pyrochlore V2Lu2O7 [Fd-3m] by r2SCAN+U → modulus of elasticity in tension 263 GPa
SnCaTeO6 [P312], ion: Mn2+ by a hybrid's calculation of manganese's light (HSE06 ΔSCF on r2SCAN+U's structure, scaled to measurement) → Mn²⁺ emission energy 2.49 eV
SnAl2BeN4 [Cm] by DFT (r2SCAN) → theoretical density 4.61 g cm⁻³, energy relative to competing phases 45 meV per atom, atomisation energy per atom 5.20 eV per atom
Au2LaAs2 [P4/nmm] by a learned potential, on a structure that the potential relaxed and DFT didn't → V_MLIP (MLIP-relaxed geometry, not DFT-relaxed) 21.09 Å3/atom, MLIP formation energy (MLIP-relaxed structure, no DFT relaxation) -0.573 eV per atom, ΔE_MLIP vs. competing phases (MLIP-relaxed, not DFT-relaxed) 158 meV per atom
RuMo15W16 [Immm] by DFT (LDA) → ΔE_f 0.02 eV per atom
Cu6NiCo8 [P-3m1] by DFT (r2SCAN) (remark: the magnetic order is undecided) → largest site-resolved magnetic moment 1.96 Bohr magnetons, J_s 1.08 T, modulus of the electron spin polarization P(E_F) 54 %, ferromagnetic stabilization energy relative to the lowest competing magnetic order 0.0 meV per magnetic atom
ordered Mg0.5Zn0.5O [Pna2_1] by hybrid DFT (HSE06) → calculated direct gap E_g^dir 3.92 eV [measured: Mg0.5Zn0.5O (alloy, P63mc): band gap 4.5 eV (film)]
Mo5SiAs2 (321) surface [I4/mcm] by DFT (r2SCAN) → surface energy σ 1.51 J/m^2
HfSi2P4 [R3m] by DFT (r2SCAN) → theoretical density 4.06 g cm⁻³, energy relative to competing phases 105 meV per atom, atomisation energy per atom 4.63 eV per atom
Ti(OH)4 [Fdd2] by r2SCAN+U+rVV10 → ΔE_f -1.74 eV per atom
Al6Au5O12 (100) surface [P2/m] by DFT (r2SCAN) → surface energy σ 1.06 J/m^2
Pd3AsS5 [P2_1/c] by DFT (r2SCAN) → theoretical density 4.70 g cm⁻³, energy relative to competing phases 42 meV per atom, atomisation energy per atom 3.65 eV per atom
CoAlO3 [R-3], (11-20) surface, no spin by DFT (r2SCAN) → surface energy σ 2.39 J/m^2
CrAsO4 (chromium arsenate) [I4_1md] by hybrid DFT (HSE06) → mean atomic volume 9.5 Å3/atom
TaTi3C4 [Pm-3m] by DFT (r2SCAN) → ΔE_f -0.94 eV per atom
pyrite-type zinc peroxide by hybrid DFT (HSE06) → ΔE_f -0.78 eV per atom [measured: formation enthalpy -300 kJ/mol]
GeMoO4 [Cmmm], (010) surface by r2SCAN+U → electron work function 5.30 eV
Ta5N6 [P6322] by DFT (r2SCAN) → theoretical density 13.58 g cm⁻³, energy relative to competing phases 21 meV per atom, atomisation energy per atom 7.53 eV per atom, electronic density of states at the Fermi level N(E_F) 0.29 per eV per atom
gamma-manganese selenide by r2SCAN+rVV10 → mean atomic volume 24.7 Å3/atom [measured: volume 24.70 Å³/atom (diffraction)]
Fe8Ga [P-3m1], (20-23) surface by DFT (r2SCAN) → surface energy σ 2.34 J/m^2
Co31CrSi15B [Pm] by DFT (r2SCAN) → calculated bandgap 0.00 eV
TiCaTeO6 (210) surface [Pna2_1] by DFT (r2SCAN) → ionization potential (IP) 5.98 eV
YLa3Te6 [R3] by r2SCAN+rVV10 → ΔE_f -1.72 eV per atom
Si9O17 [Immm] by DFT (r2SCAN) → mean atomic volume 17.9 Å3/atom
CuRbTe [P2_13] by DFT (PBEsol) → elastic shear modulus 10 GPa, modulus of elasticity in tension 26 GPa
Sn2Zn7MgPb2O8 [P1] by r2SCAN+rVV10 → net spin moment 0.00 μB/atom
Bi(TeO3)I [Pnma] by r2SCAN+D4 → bulk modulus 27 GPa
Ca2BiI [C2/c] by r2SCAN+rVV10 → elastic shear modulus 18 GPa, modulus of elasticity in tension 45 GPa
KBaSiTe3 [C2/m] by DFT (r2SCAN) → elastic shear modulus 8 GPa, modulus of elasticity in tension 21 GPa
Tl2Ti5O11 [P21/m] by r2SCAN+U → theoretical density 4.35 g cm⁻³, energy relative to competing phases 31 meV per atom
BaSr3Ti2Ge2O12 [P4/mmm], (201) surface by DFT (r2SCAN) (remark: may be polar) → surface energy σ 1.32 J/m^2
BSe (boron monoselenide) [P-3m1], (0001) face by r2SCAN+rVV10 → semi-local DFT ionization potential (IP) 4.80 eV, electron affinity χ from a semilocal functional 2.91 eV